## Tl2AgBrCl2 (space group Pnma)
DFT-r2SCAN results
E_hull (compound itself excluded from the hull): 13 meV per atom

## GeTe (germanium telluride) (space group P6_3mc)
HSE06, on the structure from r2SCAN+rVV10, of the electrons alone, at long wavelengths results
optical birefringence from the HSE06 hybrid functional: 0.785
refractive index from the HSE06 hybrid functional: 3.982
expt.: GeTe (distorted rock-salt, R3m): refractive index = 6 (electronic part, low-frequency (long-wavelength) limit)

## LaYSb2Se6 (space group Pmn2_1)
DFT-r2SCAN results
formation enthalpy: -1.2 eV/atom

## YZrB4 (space group P6/mmm)
DFT-r2SCAN results
average volume per atom: 11 Å³/atom

## Sc3Ru4Sn (11-20) surface (space group R3)
DFT-r2SCAN results
surface energy γ: 1.6 J/m²

## Cu2Ga4Bi (space group I4/mmm)
DFT-PBEsol results
density: 8.36 g/cm^3
E_hull (compound itself excluded from the hull): 59 meV per atom
electronic density of states at the Fermi level N(EF): 0.30 per eV per atom

## AuInSnTe4 (space group I-4), temperature: 900, bands: hse06, carriers: electrons, doping: 19
phonons at Γ and the response to a field (r2SCAN) results
static dielectric constant εs (AMSET input): 15.9
effective polar optical phonon energy: 16 meV

## CoCuAl3 (space group Cmcm)
DFT-r2SCAN results
magnetic moment per atom: 0.0 μB/atom

## HfSe5 (space group Cmcm)
rev-vdW-DF2 results
average volume per atom: 26 Å³/atom

## K2SrHgSb2 (space group Pmc2_1)
r2SCAN+rVV10 results
G-modulus: 16 GPa
elastic modulus: 40 GPa

## RbBaSr3MgSbTe4 (space group P4/nmm), (111) surface
DFT-r2SCAN results
surface energy γ: 0.4 J/m²

## ZnTe (zinc telluride) (space group P6_422)
a fit to the RPA's screening (on r2SCAN's bands) results
inverse screening radius: 1.21 Å⁻¹

## Cd2In4Sn2AsP7 (space group Cm)
r2SCAN+rVV10 results
incompressibility: 68 GPa

## KGeNbO5 (space group P-1), (110) surface
r2SCAN+rVV10 results
surface energy γ: 0.9 J/m²

## SnTe (space group Pnma)
HSE06, on the structure from r2SCAN+rVV10 results
high-frequency dielectric constant (HSE06): 19.24
expt.: SnTe (Fm-3m): electronic permittivity = 45

## Ac2MgCd3Al4 (space group C222)
DFT-PBEsol results
theoretical bandgap: 0.0 eV